Experiment gives TiO2 (anatase, I41/amd) at ambient pressure a band gap of 3.2 eV (bulk value). When TiO2 in P3121 (at 5 GPa) is calculated with TPSS, the calculated band gap is 3.76 eV.
When monoclinic Ir3Rh in C2/m is calculated with PBE, the calculated band gap is 0.00 eV.
We ran PBE on monoclinic Si2GeN4 in P21/m and found that its calculated band gap is 3.49 eV.
When trigonal CuBiPCl in P3m1 is calculated with revPBE+D3, the calculated band gap is 0.64 eV.
When rhombohedral Sr5Al9 in R-3m (biaxially strained by +2% in the (0001) plane, cell otherwise fixed) is calculated with vdW-DF2, the calculated band gap is 0.00 eV.
When orthorhombic LiLa4AuO8 in Cmmm is calculated with PBEsol, the calculated band gap is 1.76 eV.
We ran PBEsol on tetragonal BaRhAgAs2 in I-4m2 (biaxially strained by +3% in the (001) plane, cell otherwise fixed) and found that its calculated band gap is 0.00 eV.
We ran GW (G0W0 from PBEsol) on SnGeSSe in Pm (+1.5% shear strain between [010] and [100]) and found that its calculated band gap is 0.83 eV.
We ran HSE06@PBE on rhombohedral ordered Mg0.5Hg0.5S in R3m ((0001) biaxial strain, ε = -1.2%) and found that its calculated band gap is 1.75 eV.
When monoclinic KNaPt4Se3S3 in Cm is calculated with HSE06@PBE, the calculated band gap is 1.74 eV.
When hexagonal ordered SnS0.5Se1.5 in P-6m2 is calculated with r2SCAN+D3(BJ), the calculated band gap is 0.00 eV.
In the lab, Cd0.2Zn0.8S (alloy, F-43m) shows a band gap of 3.25 eV (film, 190 nm, optical absorption). We ran BLYP on rhombohedral ordered Cd0.2Zn0.8S in R3m and found that its calculated band gap is 1.32 eV.